Simulation summary

tetragonal Zr2GeN4 in P-4m2, No. 115 was studied in DFT-r2SCAN, where its net moment equals 0.0 μB/atom.
tetragonal strontium hydride iodide in P4/nmm, No. 129 was studied in diffusion Monte Carlo on cohesion (with LDA's fixed nodes, against r2SCAN), where its correction by diffusion Monte Carlo to the cohesive energy equals 0.03 eV per atom.
Within r2SCAN+U, monoclinic vanadium(II) phosphate in C2/m, No. 12 is found to have a calculated band gap of 3.2 eV.
Within r2SCAN+rVV10, triclinic WRuO4N in P-1, No. 2 is found to have a volume of 11 Å³/atom.
Within r2SCAN+rVV10, tetragonal KTlBr4 (potassium thallium bromide) in I4_1/a, No. 88 is found to have a density of 4.48 g/cm³ and a cohesive energy of 2.60 eV/atom.
triclinic Fe2MgSi4O12 in P-1, No. 2 was studied in r2SCAN+U+rVV10, where its calculated band gap equals 2.3 eV.
Within DFT-r2SCAN, trigonal CuScO (copper scandium oxide) in P3, No. 143 is found to have a volume of 13 Å³/atom.
tetragonal BiSc2F3 (bismuth scandium fluoride) in I4mm, No. 107 was studied in r2SCAN+rVV10, where its density equals 4.98 g/cm³, its energy above competing phases equals 39 meV/atom, its cohesive energy equals 5.37 eV/atom and its states at Fermi level equals 0.07 per eV per atom.
Within DFT-r2SCAN, orthorhombic Ni2CuSr4LiN4 in Cmmm, No. 65 (no spin) is found to have a volume of 17 Å³/atom.
Fe2CoGe in F-43m was studied in DFT-r2SCAN, where its volume equals 12 Å³/atom.
Within r2SCAN+U, orthorhombic FeSeF7 in Cmc2_1, No. 36 is found to have a density of 3.42 g/cm³ and an energy above competing phases of 17 meV/atom.
TiMn2 in P63/mmc was studied in DFT-r2SCAN, where its energy of formation equals -0.1 eV/atom. When it is measured, the formation enthalpy is -87 kJ/mol (give or take 0.023, at 298 K, by drop calorimetry).
rhombohedral MgVO2 (magnesium vanadium oxide) in R-3m, No. 166 was studied in DFT-HSE06, where its calculated least direct gap equals 3.46 eV, its density equals 4.65 g/cm³ and its energy above competing phases equals -7 meV/atom.
Within DFT-r2SCAN, monoclinic TbOsO4 (terbium osmium oxide) in P2_1/c, No. 14 (remark: 4f moments left out) is found to have a largest atomic moment of 1.15 μB, a magnetisation of 0.00 T and a lead of parallel spins over the best other order of -256 meV per magnetic atom.
monoclinic Y5Mo2O12 (yttrium molybdenum oxide) in C2/m, No. 12 was studied in r2SCAN+rVV10, where its shear modulus equals 79 GPa and its Young's modulus equals 206 GPa.
Within r2SCAN+U, trigonal NaMnNbO3 (sodium manganese niobium oxide) in P3m1, No. 156 is found to have a gain of the lowest order found, collinear or not, over the try's own of 21.6 meV per magnetic atom, a gain of a non-collinear order with the crystal held of 31.5 meV per magnetic atom, an angle between the nearest spins that lie on no one line of 120 °, a gain of a non-collinear order over the lowest collinear one of 21.6 meV per magnetic atom, a gain of a non-coplanar order over the lowest flat or collinear one of 0.0 meV per magnetic atom and a lead of the lowest order, collinear or not, over parallel spins of 255 meV per magnetic atom.